Hf3ZrCN3 [I4mm, No. 107]; MACE-MPA-0 (machine-learned potential); volume 11.9 Å³ per atom
cubic Laves phase LaAl2 [Fd-3m]; CHGNet 0.3.0 (machine-learned potential); volume 22.5 Å³ per atom
CdIn4As4S [R3m, No. 160], +0.5% biaxial strain in the (10-10) plane; r2SCAN; volume 28.1 Å³ per atom
Mo3ReS5Se3 [P3m1, No. 156], -1.2% uniaxial strain along [11-20]; GFN1-xTB (tight binding) (remark: doubtful: it relaxed to a cell whose proportions differ from the given one's by over 8%); volume 18.3 Å³ per atom
ordered Sc0.5Al0.5N [R-3m, No. 166], R-3m order with 12% unlike pairs; PET-OMat-S (machine-learned potential); volume 10.0 Å³ per atom
ordered Si0.5Ge0.5 [P21/m, No. 11], -2.4% biaxial strain in the (001) plane; CHGNet 0.3.0 (machine-learned potential); volume 21.7 Å³ per atom
Sr2ScTaO6 [Amm2]; PBEsol; volume 13.2 Å³ per atom
NbWSi2 (niobium tungsten silicide) [Pmmm, No. 47], at 3 GPa; r2SCAN; volume 14.7 Å³ per atom
Ru2Cu3Al5 intermetallic [P4/mmm, No. 123]; SevenNet-l3i5 (machine-learned potential); volume 13.4 Å³ per atom
Ca2OF2 [Cmmm, No. 65], at 3 GPa; PBE+D3; volume 14.0 Å³ per atom
hexagonal gallium monosulfide; PBE+D3(BJ); volume 21.8 Å³ per atom [experiment: volume 21.57 Å³/atom (diffraction)]
HfTi2VS8 [Pmmm]; PBE; volume 20.3 Å³ per atom
defect chalcopyrite ZnGa2Se4 [I-4], +1% biaxial strain in the (001) plane; PBEsol; volume 23.8 Å³ per atom
TaOS [Cmmm, No. 65]; MACE-MPA-0 (machine-learned potential); volume 15.5 Å³ per atom
zinc indium telluride (ZnIn2Te4) [I-4, No. 82]; PBE; volume 35.2 Å³ per atom
selenospinel CuRh2Se4, -1% biaxial strain in the (110) plane; PBEsol; volume 19.0 Å³ per atom